Calculated properties

| crystal | symmetry | system | method | remark | result | expt. |
|---|---|---|---|---|---|---|
| α-tellurium dioxide | - | - | LDA | - | calculated min. direct gap 2.917 eV | smallest direct gap = 3.79 eV (alpha-TeO2 (paratellurite), powder, diffuse reflectance spectroscopy) |
| MnCuZn2 (110) surface | No. 123 | 5.8 Å film | LDA | doubtful: it includes the strain energy of another functional's geometry | surface energy per unit area 2.27 J/m2 | - |
| Nb | Im-3m | (111) surface, 7.6 Å film | PBEsol | - | surface energy per unit area 2.65 J/m2 | Nb (Im-3m): mean surface energy = 2.1 J/m² (high temperature, printed temperature unit doubtful) |
| ordered In0.25Ga0.25Al0.5N (010) surface | No. 8 | 6.4 Å film | HSE06@PBE | - | calculated min. direct gap 2.763 eV | - |
| ordered GeS0.25Se0.75 | - | S-site I (I_{S}) in a sheet, 1 in 4 | PBEsol | - | work function 4.22 eV | - |
| TaNbO5 | No. 8 | - | HSE06@PBE | - | calculated largest spacing between adjacent energy levels near the Fermi level 4.695 eV; calculated ε(lowest unoccupied) − ε(highest occupied) 4.695 eV | - |
| nickeline (nickel arsenide) | - | neutral Ni-on-As antisite (Ni_{As}), 32-atom cell | PBE | - | DOS within ~0.4 eV of E_F 0.638 states/eV per atom | - |
| InSb3Se3Te3 | - | neutral Te-on-Se antisite (Te_{Se}) (site 1 of 3) in a sheet, 20-atom cell, from the pure elements | PBEsol | - | E_form 0.35 eV | - |
| Au2PbP2 | Cmcm | Cd substituting for Au (2-fold site), 1 in 12 | r2SCAN | - | DOS within ~0.4 eV of E_F 0.309 states/eV per atom | - |
| rock-salt RbBr | Fm-3m | (110) surface, 12.4 Å film | PBE0@PBE | - | calculated min. direct gap 5.583 eV | bulk RbBr (Fm-3m): optical gap = 6.6 eV (lowest absorption peak) |
| W2MoN3 (010) surface | No. 8 | 7.2 Å film | r2SCAN+D3(BJ)-ATM | - | work function 4.55 eV | - |
| spinel magnesium indium oxide | - | - | LDA | - | atomic volume 12.4 Å^3/atom | - |